Computed values

Within PBE0, chalcopyrite CuGaTe₂ is found to have a heat of formation of -0.44 eV atom⁻¹. When it is measured, the formation enthalpy is -168.2 kJ/mol, or -0.4358 eV/atom. Within B3LYP, Ni2P in P-62m is found to have a spin moment per Ni atom of 0.00 μB. Within BEEF-vdW, with its ensemble's spread, ScOs2 in P63/mmc is found to have a heat of formation of -0.36 eV atom⁻¹. Nb₅Ga₃ in I4/mcm was studied in vdW-DF2, where its atomic volume equals 18.1 Å3/atom. As measured, it has a volume of 16.78 Å³/atom (diffraction). BiCuOSe in P4/nmm was studied in r2SCAN+D3, where its a-axis lattice constant equals 3.898 Å and its c lattice constant equals 8.941 Å. In experiments on BiCuOSe (P4/nmm), a = 3.921, c = 8.913 Å (298 K). Within PBE, geikielite (MgTiO3) in R-3 (remark: the highest polar mode's) is found to have a zone-center transverse-optic mode frequency ωTO of 685 cm⁻¹. Within r2SCAN+D4, KFeO₂ in Pbca is found to have an a-axis lattice constant of 5.541 Å, a b-axis lattice constant of 11.132 Å and a c lattice constant of 15.877 Å. In experiments on it, a = 5.6, b = 11.26, c = 15.941 Å (320 K, neutron powder diffraction, on the paper's own axes). Within rev-vdW-DF2, tetragonal TlSe in I4/mcm is found to have an atomic volume of 28.7 Å3/atom. When it is measured, the volume is 28.02 Å³/atom (diffraction). Within PBEsol, perovskite KTaO₃ is found to have a heat of formation of -2.74 eV atom⁻¹. In the lab, it shows a formation enthalpy of -1408 kJ/mol (perovskite, powder, calorimetry). Within r2SCAN+D3, CuAl2-type FeGe₂ is found to have a spin moment per Fe atom of 2.00 μB. Experiment gives it an ordered moment of 1 μB (for Fe, 4.2 K, approximate). alpha-NaVO₃ was studied in BEEF-vdW, with its ensemble's spread, where its heat of formation equals -2.37 eV atom⁻¹. When it is measured, the formation enthalpy is -1151 kJ/mol (298 K). Within r2SCANh, CsIO₃ in R3m is found to have an atomic volume of 20.5 Å3/atom. As measured, CsIO3 (R3m) has a volume of 20.37 Å³/atom (296 K, diffraction). Within PET-MAD (a learned potential that was trained on r2SCAN), at its own relaxed structure and not DFT's, α-Li₂O is found to have an atomic volume of 8.0 Å3/atom. Experimentally, Li2O (Fm-3m) has a volume of 8.22 Å³/atom (diffraction). wurtzite ZnS in P6₃mc was studied in vdW-DF3-opt2, where its heat of formation equals -0.85 eV atom⁻¹. Experimentally, ZnS (F-43m) has a formation enthalpy of -205.98 kJ/mol, or -1.0674 eV/atom (298 K, more stable of two crystalline forms). Within LDA, LaNi₁₂B₆ in Cmc2₁ is found to have an a-axis lattice constant of 9.413 Å, a b-axis lattice constant of 7.253 Å and a c lattice constant of 10.853 Å. In the lab, it shows a = 9.598, b = 7.414, c = 11.075 Å (diffraction, on the paper's own axes). ilmenite FeTiO₃ in R-3 was studied in B3LYP, where its heat of formation equals -2.68 eV atom⁻¹. Measurements on it find a formation enthalpy of -1235.5 kJ/mol (298 K). LuMnO₃ in P6₃cm was studied in r2SCAN+D3, where its a-axis lattice constant equals 5.988 Å and its c lattice constant equals 11.372 Å. In experiments on LuMnO3 (P63cm), a = 6.046, c = 11.367 Å (300 K, neutron powder diffraction). Within G0W0 from r2SCAN, Sr2CdGe2OS6 in P-421m (on the r2SCAN structure) is found to have a calculated band gap of 4.37 eV. When it is measured, the band gap is 3.13 eV (powder, 295 K, diffuse reflectance). Fe2P-type Pt₂Ge was studied in r2SCAN+D4, where its atomic volume equals 15.3 Å3/atom. AgAuTe₄ in P2/c was studied in PBE, Reuss's bound, as under hydrostatic pressure, where its bulk modulus equals 26 GPa. As measured, it has a bulk modulus of 41.1 GPa (low-pressure monoclinic P2/c, single crystal, 300 K, high-pressure XRD). Within rev-vdW-DF2, RbFeMo₂O₈ in P-3m1 is found to have a heat of formation of -1.97 eV atom⁻¹. ZnTe was studied in r2SCAN, where its bulk modulus equals 50 GPa. In the lab, ZnTe (F-43m) shows a bulk modulus of 51 GPa (cubic ZnS type, mean cation polyhedral modulus, equals crystal's by symmetry). Within r2SCAN, zinc-blende HgSe is found to have an isotropic modulus of rigidity of 13.6 GPa, an isotropic Young's modulus of 37.5 GPa, a ν_iso of 0.375, a second-order elastic constant C11 of 59.4 GPa, a second-order elastic constant C12 of 45.3 GPa and a second-order elastic constant C13 of 45.3 GPa. In experiments on HgSe (F-43m), the shear modulus is 14.8 GPa (isotropic average of measured elastic constants), the Poisson's ratio is 0.361 (isotropic average of measured elastic constants), the C11 is 61 GPa (cubic) and the C12 is 46.4 GPa (ultrasonic). Ba₃Cr₂O₈ in R-3m was studied in HSEsol, where its calculated smallest valence-to-conduction band separation at the same k-point equals 2.07 eV.